Computed values

Y2AuGe (Amm2) by r2SCAN → lattice parameter along the a axis 4.272 angstrom, b-axis lattice constant 4.092 angstrom, unit cell dimension c 10.87 angstrom, mass density 7.819 g/cm^3, mean NN distance 2.915 angstrom
ordered Sc0.6Ga0.4N (C2/m), on the lattice of Sc3In2N5 by HSE06 → calculated E_gap 2.23 eV
Nb2SrCa3O9 (P-3m1) by AM05 (remark: doubtful) → hole conductivity effective mass (directional harmonic mean) 1.901 m0
KCuO (Cmcm) by AM05 (remark: doubtful) → effective mass of electrons 2.00 m0
silicon monophosphide (P-3m1), -0.5% biaxial strain in the (0001) plane by HSE06+D3(BJ) → calculated direct gap Eg,dir 2.706 eV [measured: unstrained SiP (Cmc21): band gap 1.71 eV]
sulfurous anhydride (Ama2) by PBEsol (remark: without LO-TO splitting) → highest optical phonon frequency at Γ 1204 1/cm [measured: SO2 (Aea2): highest zone-centre phonon 1322 cm⁻¹ (infrared absorption)]
CaCdO2 (P3121), on the lattice of SrCdO2 by r2SCAN+rVV10 → calculated E_gap 1.73 eV [measured: unstrained Cd0.5Ca0.5O (alloy, Fm-3m): optical gap 2.83 eV]
zinc-blende HgSe (F-43m) by B3PW91 → calculated E_gap 0.00 eV [measured: band gap 0.0 eV (zero-gap material)]